[rVV10] ordered YGaI0.5Cl3.5 (P1): volume = 31 Å³ per atom
[PET-OMat-S (machine-learned potential)] B20 MnSi: volume = 12 Å³ per atom; vs experiment: volume = 11.84 Å³/atom (diffraction)
[GGA-PBEsol] Ti6As2O (C2/m): elastic Debye temperature = 510.5 K
[WC] silver zinc fluoride Ag3Zn2F8 (C2/m), (010) face, thickness t = 9.6 Å (remark: doubtful: it includes the strain energy of another functional's geometry): surface energy = 0.4 J/m²
[r²SCAN] rubidium gallium hafnium oxide RbGaHf2O6 (P4/mmm), Ga_Hf⁰, supercell of 30 atoms: mean outward shift of the defect site's first shell of neighbours = -0.043 Å, largest shift of a host atom = 0.076 Å
[GGA-PBEsol] tantalum copper germanide TaCuGe (Pnma): bulk modulus = 191 GPa
[r²SCAN] ilmenite TiNiO3 (R-3), Ta_Ni, on 1 of 8 sublattice sites (remark: not the ground state): lattice constant a = 5.047 Å, lattice constant c = 13.88 Å, mean distance from the doped site to its 6 nearest neighbours = 2.003 Å, change in volume per atom = 1.997 %
[HSE06] HgPbBaO2Br2 (Cm), (010) face, thickness t = 6.2 Å: mean distance to the nearest neighbour = 2.427 Å, distance between the film's outermost nuclei = 6.241 Å, shortest distance between two atoms = 1.966 Å
[MS0] Hf-Zr-Ag compound HfZrAg (P4/mmm): density of states within about 0.2 eV of the Fermi level = 0.435 states/eV per atom
[r²SCAN] VNiGa2 (P4/mmm), (110) surface, 5.7 Å film (remark: doubtful): density of states within about 0.2 eV of the Fermi level = 0.504 states/eV per atom, spin polarisation near the Fermi level = 4.26 %, largest spin moment on one atom = 2.203 μB
[GGA-PBEsol] Ni-Pt-Ag compound Ni3PtAg5 (Imm2): formation energy = 0.1 eV per atom
[MACE-MPA-0 (machine-learned potential)] Sr-Y-Au-Al compound SrYAu2Al2 (Pmn21): bulk modulus = 62 GPa
[r²SCAN+SOC] HfZrMoN3 (P-6m2), neutral N vacancy (next to 3 Hf and 3 Zr), 48-atom cell, from the pure elements (remark: doubtful: it includes the strain energy of another functional's geometry): formation energy = 3.6 eV
[BEEF-vdW] Y-Co-Al compound YCoAl2, film with its surfaces parallel to the (001) planes, approximately 14 Å thick, with Ga on the outermost Al sites: density of states within about 0.2 eV of the Fermi level = 0.663 states/eV per atom
[r²SCANh] Bi3Te2S (P-3m1), Se substituting for Te (3-fold site), 1 in 16: calculated gap between filled and empty levels = 0.113 eV
[LDA] Mg-Zr-Ag compound Mg4ZrAg5 (P4/mmm), (110) face, thickness t = 9.0 Å: work function = 4.2 eV
[r²SCAN] copper indium antimonide CuIn6Sb2 (P-62m), (10-10) face, thickness t = 6.8 Å: density of states within about 0.2 eV of the Fermi level = 0.383 states/eV per atom
[r²SCAN] rock-salt TaC (Fm-3m), Cr substituting for Ta, 1 in 16: density of states within about 0.4 eV of the Fermi level = 0.316 states/eV per atom, spin polarisation near the Fermi level = 4.65 %, largest spin moment on one atom = 2.279 μB
[HSE06] In2SbBi (I-42d): calculated band gap = 0.0 eV
[PBEsol+SOC] Mn3Si (Fm-3m) (remark: doubtful): density of states within about 0.4 eV of the Fermi level = 0.966 states/eV per atom, largest spin moment on one atom = 2.233 μB, largest orbital moment on one atom, in size = 0.015 μB; vs experiment: ordered moment = 0.19 μB (DO3, for Mn, A,C site)
[r²SCAN] Mn-Co-Pt-Ni compound MnCoPt2Ni2 (P2/m), (001) face, thickness t = 19.0 Å: work function = 4.9 eV
[HSE06] zirconium titanium nitride Zr5TiN6 (C2/m), Hf_Zr (site 1 of 3), on 1 of 15 sublattice sites: density of states within about 0.4 eV of the Fermi level = 0.323 states/eV per atom
[r²SCAN+rVV10] Ti-Rh compound Ti2Rh (I4/mmm), Nb_Ti, 5.56% Nb substitution: density of states within about 0.4 eV of the Fermi level = 0.544 states/eV per atom
[r²SCAN+D3(BJ)-ATM] D019 Ir3W, (10-10) face, thickness t = 9.5 Å: density of states within about 0.2 eV of the Fermi level = 0.561 states/eV per atom